First-principles data

Calculations on tetragonal Ag8 Al3 Co1 Ti4 (space group P4/mmm, #123) (at 8 GPa) with DFT-r2SCAN yield a length of lattice vector a of 2.913 Å, a unit-cell parameter c of 29.19 Å, a D_calc of 8.006 g cm⁻³, an average distance from each atom to its closest neighbor of 2.710 Å and an Ag-site bond length averaged over the 13 nearest neighbours of 2.852 Å.
With DFT-r2SCAN, we obtain for orthorhombic Ga2 La1 Pd2 Pt1 (space group Cmmm, #65) (biaxially strained by -3.6% in the (010) plane) a length of lattice vector a of 5.428 Å, a cell parameter along the b axis of 10.08 Å, a unit-cell parameter c of 3.856 Å, a D_calc of 10.80 g cm⁻³, an average distance from each atom to its closest neighbor of 2.626 Å and a shortest center-to-vertex distance in the Ga coordination polyhedron of 2.498 Å.
Calculations on rhombohedral Al3 Cr1 O8 Zn2 (space group R-3m, #166) with DFT-r2SCAN yield a length of lattice vector a of 5.731 Å, a unit-cell parameter c of 14.26 Å, a D_calc of 4.811 g cm⁻³ and an average distance from each atom to its closest neighbor of 1.923 Å.
Measurements on C20H8N2S4 (P21) find a = 12.581 Å (single crystal, 298 K, single-crystal X-ray diffraction, on the paper's own axes). With rVV10, we obtain for monoclinic C20H8N2S4 (space group P2_1, #4) a length of lattice vector a of 12.77 Å, a cell parameter along the b axis of 4.111 Å, a unit-cell parameter c of 15.33 Å, a D_calc of 1.673 g cm⁻³, an average distance from each atom to its closest neighbor of 1.284 Å and an angle between the a and c axes of the conventional cell of 93.84 degrees.
Measurements on As2 Ce1 Ru2 (I4/mmm) find a = 4.17, c = 10.387 Å (300 K, powder XRD). With DFT-PBEsol, we obtain for tetragonal As2 Ce1 Ru2 (space group I4/mmm, #139) a length of lattice vector a of 4.142 Å, a unit-cell parameter c of 10.21 Å, a D_calc of 9.332 g cm⁻³, an average distance from each atom to its closest neighbor of 2.577 Å, a shortest center-to-vertex distance in the Ru coordination polyhedron of 2.421 Å and a maximum first-shell bond length around ruthenium of 2.421 Å.
Calculations on cubic Nb1 Ni5 (space group F-43m, #216) (at 1.5 GPa) with DFT-r2SCAN yield a length of lattice vector a of 6.514 Å, a D_calc of 9.285 g cm⁻³, an average distance from each atom to its closest neighbor of 2.428 Å, a shortest center-to-vertex distance in the Nb coordination polyhedron of 2.702 Å, a maximum first-shell bond length around niobium of 2.821 Å and a volumetric change of -0.629 %.
Calculations on orthorhombic Pb3 S1 Se1 Sn1 Te2 (space group Pmm2, #25) (biaxially strained by +0.8% in the (001) plane) with DFT-HSE06 yield a length of lattice vector a of 4.435 Å, a cell parameter along the b axis of 6.366 Å, a unit-cell parameter c of 8.824 Å, a D_calc of 7.375 g cm⁻³, an average distance from each atom to its closest neighbor of 3.046 Å and a shortest center-to-vertex distance in the Se coordination polyhedron of 2.944 Å.
With DFT-HSE06, we obtain for trigonal B1 In3 N8 Y4 (space group P3m1, #156) (at 5 GPa) a length of lattice vector a of 3.584 Å, a unit-cell parameter c of 21.89 Å, a D_calc of 5.612 g cm⁻³, an average distance from each atom to its closest neighbor of 2.066 Å, a shortest center-to-vertex distance in the In coordination polyhedron of 2.120 Å and a maximum first-shell bond length around indium of 2.341 Å.
With DFT-r2SCAN, we obtain for tetragonal Al7 Ca1 Mg1 Sr1 (space group P-4m2, #115) a length of lattice vector a of 4.397 Å, a unit-cell parameter c of 22.93 Å, a D_calc of 2.553 g cm⁻³, an average distance from each atom to its closest neighbor of 2.785 Å, a shortest center-to-vertex distance in the Ca coordination polyhedron of 3.345 Å and a maximum first-shell bond length around calcium of 3.661 Å.
Experiment gives Se2 Si1 (Ibam) a density of 3.65 g/cm³. With r2SCAN+D3(BJ), we obtain for monoclinic Se2 Si1 (space group P2_1/c, #14) a length of lattice vector a of 6.307 Å, a cell parameter along the b axis of 16.98 Å, a unit-cell parameter c of 6.172 Å, a D_calc of 3.804 g cm⁻³, an average distance from each atom to its closest neighbor of 2.280 Å and an angle between the a and c axes of the conventional cell of 100.6 degrees.
With r2SCAN+rVV10, we obtain for Hf3SSe3Te2 (space group Cm) a length of lattice vector a of 14.37 Å, a cell parameter along the b axis of 3.807 Å, a unit-cell parameter c of 9.300 Å, a D_calc of 7.268 g cm⁻³, an average distance from each atom to its closest neighbor of 2.664 Å and an angle between the a and c axes of the conventional cell of 107.8 degrees.
With DFT-r2SCAN, we obtain for trigonal C1 Cd3 N2 Ti9 (space group P-3m1, #164) a length of lattice vector a of 5.921 Å, a unit-cell parameter c of 7.243 Å, a D_calc of 6.103 g cm⁻³ and an average distance from each atom to its closest neighbor of 2.263 Å.